Simulation summary

With r2SCAN+rVV10, we obtain for Tl₂YAuTe₃ in No. 2 an average volume per atom of 31.4 Å³ per atom. Calculations on S2O7I3Cl3 in P1 with PBE+D3 yield an average volume per atom of 23.8 Å³ per atom. Calculations on ZrTi3Mo2 in Cmmm with r2SCAN meta-GGA yield an average volume per atom of 17.3 Å³ per atom. With r2SCAN meta-GGA, we obtain for Li₃Mo₂N₄ in No. 26 an average volume per atom of 9.2 Å³ per atom. Calculations on FeRhO₄ in No. 109 with r2SCAN+U yield an average volume per atom of 10.2 Å³ per atom. With r2SCAN meta-GGA, we obtain for iodide of Millon's base (Hg₂NI) an average volume per atom of 28.6 Å³ per atom. Calculations on IrPt3Zn4 in I4/mmm with r2SCAN meta-GGA yield an average volume per atom of 13.9 Å³ per atom. Calculations on WIr₂B₃ in No. 155 with r2SCAN meta-GGA yield an average volume per atom of 10.7 Å³ per atom. With r2SCAN meta-GGA, we obtain for Rb₂K₄Kr₃Te₃ in No. 139 an average volume per atom of 38.9 Å³ per atom. With DFT (PBE), we obtain for NaB2F7 in Pnn2 an average volume per atom of 18.4 Å³ per atom. With r2SCAN+U, we obtain for LiFe₄PdO₈ in No. 12 an average volume per atom of 10.6 Å³ per atom. As measured, As2Se3 (C2/m) has a volume of 23.13 Å³/atom (diffraction). Calculations on As2Se3 in C2/m with r2SCAN+D4 yield an average volume per atom of 24.4 Å³ per atom. Calculations on cadmium disulfate (CdS₂O₇) in No. 205 (spin-paired calculation) with r2SCAN meta-GGA yield an average volume per atom of 15.9 Å³ per atom. When MnO(OH) (Pnma) is measured, the volume is 8.72 Å³/atom (diffraction). With r2SCAN+U, we obtain for MnO(OH) in Pnma an average volume per atom of 8.8 Å³ per atom. With r2SCAN meta-GGA, we obtain for K₂BaOsO₆ in No. 225 an average volume per atom of 17.3 Å³ per atom. With r2SCAN+rVV10, we obtain for Tl₂Pt₃Se₂S₂ in No. 10 an average volume per atom of 22.2 Å³ per atom. Calculations on FrBHBr₃ in No. 62 with HSE06+D3 yield an average volume per atom of 28.5 Å³ per atom. Calculations on CsLu5Se8 in C2/m with r2SCAN+rVV10 yield an average volume per atom of 28.2 Å³ per atom. With r2SCAN meta-GGA, we obtain for LiLuGe in P63/mmc an average volume per atom of 18.6 Å³ per atom. In the lab, AlV2O4 (Fd-3m) shows a volume of 9.82 Å³/atom (diffraction). Calculations on cubic AlV₂O₄ with r2SCAN meta-GGA yield an average volume per atom of 10.0 Å³ per atom. Calculations on KCd4Bi3 in R-3m with r2SCAN meta-GGA yield an average volume per atom of 33.2 Å³ per atom. With r2SCAN meta-GGA, we obtain for Sr₂CuH₆ in No. 139 an average volume per atom of 11.2 Å³ per atom. With r2SCAN meta-GGA, we obtain for K2CaBeF6 in Fm-3m an average volume per atom of 12.8 Å³ per atom. Calculations on Mg₄Mn₅(AsO₄)₆ in No. 14 with r2SCAN+U yield an average volume per atom of 12.6 Å³ per atom. With r2SCAN+D4, we obtain for NbO2F in Pma2 an average volume per atom of 15.0 Å³ per atom. Calculations on Ag₂ZrSe₃ in No. 12 with r2SCAN+rVV10 yield an average volume per atom of 22.1 Å³ per atom. With r2SCAN+rVV10, we obtain for Ca2MnN3 in Immm an average volume per atom of 13.1 Å³ per atom. With DFT (PBE), we obtain for ordered In₀.₅Al₀.₅F₂ in No. 180 an average volume per atom of 25.0 Å³ per atom. Calculations on MgTiB₂H₂ in No. 160 with DFT (PBE) yield an average volume per atom of 8.4 Å³ per atom. Experiment gives KLaTiO4 (P4/nmm) a volume of 14.20 Å³/atom (298 K, diffraction). Calculations on layered perovskite KLaTiO₄ with r2SCAN meta-GGA yield an average volume per atom of 14.8 Å³ per atom. Calculations on CoMoCl5 in Cmcm with r2SCAN+U yield an average volume per atom of 26.9 Å³ per atom. As measured, Rb2LiGaF6 (R-3m) has a volume of 14.17 Å³/atom (diffraction). Calculations on Rb₂LiGaF₆ in No. 225 with DFT (PBE) yield an average volume per atom of 14.5 Å³ per atom.